Computed values

compound	space group	system	theory	remark	result	experimental value
TaZrTiS6	-	sheet	PBE	-	average nearest-neighbor distance 2.475 angstrom; distance between the outermost atomic planes 2.952 angstrom; a-axis lattice constant 6.042 angstrom; mean bond length between the Ta site and its 6 nearest neighbours 2.474 angstrom	-
CoRu$_2$Ta	P4/mmm	-	MACE-MPA-0 (machine-learned potential)	-	shear modulus (VRH average) 113.4 GPa; Hill-averaged Young's modulus 298.6 GPa; elastic stiffness coefficient c$_{11}$ 365.2 GPa; elastic stiffness coefficient c$_{12}$ 194.1 GPa; elastic stiffness coefficient c$_{13}$ 234.4 GPa; elastic stiffness coefficient c$_{33}$ 392.9 GPa	-
defect chalcopyrite Ga$_2$CdTe$_4$	-	-	r2SCAN+D3(BJ)	-	theoretical bandgap 1.6 eV	-
TaSi4C5	P3m1	-	LDA	doubtful: it includes the strain energy of another functional's geometry	formation energy per atom -0.1 eV per atom	-
WSTe	P$\bar{6}$m2	+1.2% axial strain in the [11$\bar{2}$0] direction	PBE+D3(BJ)	-	theoretical bandgap 0.0 eV	-
HgPBr	Cm	under biaxial strain of +1.5% in the (001) plane	PBE+D3(BJ)	-	average volume per atom 29 Å3/atom	-
ZrHfS$_4$	-	two-dimensional (2D) nanosheet, biaxially strained in plane by +2%	LDA	-	ionization potential (IP) 6.6 eV	-
AlCaLiF$_6$	P312	-	r2SCAN+D3(BJ)	-	theoretical bandgap 8.8 eV	AlCaLiF6 (P-31c): optical gap = 11.07 eV (VUV absorption edge at 112 nm)
MoSbF	P$\bar{6}$m2	-	PBE+D3(BJ)	-	electronic density of states near the Fermi level (within about 0.2 eV) 0.787 states/eV per atom; electron spin polarization in an energy window around E$_F$ 47.89 %; highest spin magnetic moment among all atomic sites 1.680 Bohr magnetons	-
Ta$_2$Li$_2$P$_3$Cl$_3$	Amm2	-	MACE-MPA-0 (machine-learned potential)	doubtful: it relaxed to a cell whose proportions differ from the given one's by over 8%	average volume per atom 18 Å3/atom	-
Zn4SnSiO8	I-4	on the lattice of Zn4GeSiO8	HSE06@PBE	-	theoretical minimum direct band gap 3.833 eV	-
Pt$_5$RuGeSi$_5$	Pm	-	PET-OMat-S (machine-learned potential)	-	lowest optical-branch frequency at the BZ center (negative for an imaginary mode) 51.02 cm^-1	-
In$_6$TeSe$_2$S$_3$	Cm	-2.4% axial strain in the [100] direction	LDA	doubtful: it includes the strain energy of another functional's geometry	elastic strain energy -0.505 meV/atom	-
wurtzite CdO	-	-	HSE03	-	theoretical minimum direct band gap 0.897 eV	CdO (Fm-3m): smallest direct gap = 2.28 eV
WS$_2$	P6$_3$/mmc	ε = +1.5% along [1$\bar{1}$00], all other strain components zero	PBE	-	theoretical bandgap 0.9 eV	unstrained WS2 (2H, P63/mmc): band gap = 1.4 eV (bulk, indirect)
ordered InGa0.5Al0.5O3	R3, No. 146	-1.2% uniaxial strain along [1-100]	PBE	-	electron effective mass 0.22 m_0	-
AuBO$_2$	R$\bar{3}$m	-	MACE-MPA-0 (machine-learned potential)	-	elastic stiffness coefficient c$_{11}$ 189.0 GPa; elastic stiffness coefficient c$_{12}$ 510.0 GPa; elastic stiffness coefficient c$_{13}$ 48.36 GPa; elastic stiffness coefficient c$_{33}$ 191.6 GPa; elastic stiffness coefficient c$_{44}$ -86.39 GPa	-
B2 MnNi	Pm$\bar{3}$m	-	LDA	-	average volume per atom 11 Å3/atom	volume = 13.23 Å³/atom (diffraction)
Ru3WO8	R-3	+2.4% biaxial strain in the (0001) plane	PBEsol	-	a-axis lattice constant 6.997 angstrom; length of lattice vector c 8.314 angstrom; theoretical density 8.691 g/cc; average nearest-neighbor distance 1.994 angstrom; distance from tungsten to the closest atom in its first coordination shell 1.986 angstrom; maximum distance from W to its first-shell neighbors 1.986 angstrom	-
Al$_3$GaIn$_2$N$_6$	Cm	-2.4% axial strain in the [100] direction	PBEsol	-	a-axis lattice constant 11.72 angstrom; b 3.265 angstrom; length of lattice vector c 7.783 angstrom; theoretical density 5.348 g/cc; average nearest-neighbor distance 1.934 angstrom; distance from nitrogen to the closest atom in its first coordination shell 1.887 angstrom	-
MnAs	Pnma	-	revPBE	doubtful	net magnetic moment μ 1.7 μB per atom	MnAs (phase not stated): saturation moment per atom = 1.7 μB (extrapolated to 50 at.% As and 0 K)
cubic CdSe	F$\bar{4}$3m	under biaxial strain of +0.75% in the (111) plane	PBEsol	-	theoretical bandgap 0.4 eV	unstrained CdSe (sphalerite, F-43m): band gap = 1.7 eV (300 K, direct)
VGaO$_4$	Cmmm	-	PBE	-	S-wave velocity of the polycrystalline material 4.258 km s⁻¹; Debye temperature Θ$_D$ from the average sound velocity 650.6 K	-
HgCdSTe	P3m1	under biaxial strain of -1.5% in the (0001) plane	PBEsol	-	a-axis lattice constant 4.308 angstrom; length of lattice vector c 7.259 angstrom; theoretical density 6.727 g/cc; average nearest-neighbor distance 2.594 angstrom; distance from sulfur to the closest atom in its first coordination shell 2.509 angstrom; maximum distance from S to its first-shell neighbors 2.605 angstrom	-